DFT (r2SCAN) run on AsSb3Sn2Zn2 (C2, #5) finished: cell volume per atom = 29.9 Å3/atom
hybrid DFT (HSE06) run on Ca2Sb2O7 (C2/m) finished: cell volume per atom = 16.2 Å3/atom; vs experiment: Ca2Sb2O7 (Fd-3m): volume = 12.27 Å³/atom (diffraction)
DFT-PBEsol run on AgAuSe6Sr2Y2 (Amm2, #38) finished: cell volume per atom = 24.5 Å3/atom
rVV10 run on N4Y5 (R-3m, #166) finished: cell volume per atom = 17.0 Å3/atom